DFT results

BaLaAl2O6 in P4/mmm / MS-B86bl (remark: doubtful: it includes the strain energy of another functional's geometry) / formation energy: -2.8 eV atom⁻¹
Cr4AlGa in Cmmm / PET-OMat-S (machine-learned potential) / formation energy: -0.1 eV atom⁻¹
Ca2Rh in Fm-3m / OFR2 (remark: doubtful: it includes the strain energy of another functional's geometry) / formation energy: -0.2 eV atom⁻¹
Ag3InAl2Se6 in I212121 / PBEsol / formation energy: -0.5 eV atom⁻¹
Rh3PtCu3 in R3m / r2SCAN (remark: doubtful: it includes the strain energy of another functional's geometry) / formation energy: 0.0 eV atom⁻¹
Al5Ga3As6Sb2 in Cm / PET-OMAD-S (machine-learned potential) / formation energy: -0.3 eV atom⁻¹
B1 SrO / optB88-vdW / formation energy: -3.3 eV atom⁻¹ [experimental value: formation enthalpy = -592 kJ/mol (NaCl type, 298 K)]
Cs2LiAgBr2Cl2 in Pmm2 / r2SCAN (remark: doubtful: it includes the strain energy of another functional's geometry) / formation energy: -1.7 eV atom⁻¹
V6GaIr in Pm-3 / LDA (remark: doubtful: it includes the strain energy of another functional's geometry) / formation energy: -0.4 eV atom⁻¹
CoIr2Ge4 in C2/m / optPBE-vdW (remark: doubtful: it includes the strain energy of another functional's geometry) / formation energy: -0.2 eV atom⁻¹
Cu3SbS4 in P-43m / HSE06 (remark: doubtful: it includes the strain energy of another functional's geometry) / formation energy: -0.3 eV atom⁻¹ [experimental value: Cu3SbS4 (I-42m): formation enthalpy = -248 kJ/mol, or -0.321 eV/atom (powder, 298 K, EMF)]
NaMg2InSe4 in Aem2 / PBEsol / formation energy: -1.0 eV atom⁻¹
NaAg3VTe4 in P-43m / PBEsol / formation energy: -0.2 eV atom⁻¹
Ti3W2Rh in I4/mmm, I4/mmm chemical order, 67% hetero-pairs / PET-MAD-S 1.6 (machine-learned potential) / formation energy: -0.3 eV atom⁻¹
TiCoGe in Pnma / SevenNet-l3i5 (machine-learned potential) / formation energy: -0.7 eV atom⁻¹
CsAsF4 in C2 / LDA (remark: doubtful: it relaxed to a cell whose proportions differ from the given one's by over 8%) / formation energy: -2.6 eV atom⁻¹
ZrTaFe7 in Cm / MACE-MPA-0 (machine-learned potential) / formation energy: -0.1 eV atom⁻¹
ZrWMo2S8 in P-6m2 / HSE06+D3(BJ) (remark: doubtful: it includes the strain energy of another functional's geometry) / formation energy: -1.1 eV atom⁻¹
CdTiGa2 in P4/mmm / optB88-vdW / formation energy: -0.2 eV atom⁻¹
Sc2PtAl4Ge2 in I4/mmm / TPSS (remark: doubtful: it includes the strain energy of another functional's geometry) / formation energy: -0.7 eV atom⁻¹
La2Cu2Mg in Immm / r2SCAN / formation energy: -0.2 eV atom⁻¹
C5H4N2Se2 in P21/m / SevenNet-0 (machine-learned potential) (remark: doubtful: it includes the strain energy of another functional's geometry) / formation energy: 0.0 eV atom⁻¹
Ba2TiNbO6 in P4/mmm / PBEsol / formation energy: -3.1 eV atom⁻¹
V2PdAu in P4/mmm / PBEsol / formation energy: -0.1 eV atom⁻¹
Mo8Ni in I4/mmm / optB88-vdW (remark: doubtful: it includes the strain energy of another functional's geometry) / formation energy: 0.1 eV atom⁻¹
Nd2Ni4AlSi3 in P-4m2 / BEEF-vdW / formation energy: -0.7 eV atom⁻¹
LuAgS2 in I41md / BEEF-vdW (remark: doubtful: it includes the strain energy of another functional's geometry) / formation energy: -1.3 eV atom⁻¹
KMgCl3 in Pm-3m / r2SCAN / formation energy: -2.2 eV atom⁻¹
CaIn2SiO6 in Cc / SevenNet-l3i5 (machine-learned potential) / formation energy: -2.2 eV atom⁻¹
Hf2Co6C in Fm-3m / PBEsol / formation energy: -0.4 eV atom⁻¹
Ti2IrPtNi2Al2 in P-4m2 / r2SCAN / formation energy: -0.9 eV atom⁻¹
TiRhCoTl in I-4m2 / HSE06 (remark: doubtful: it includes the strain energy of another functional's geometry) / formation energy: -0.4 eV atom⁻¹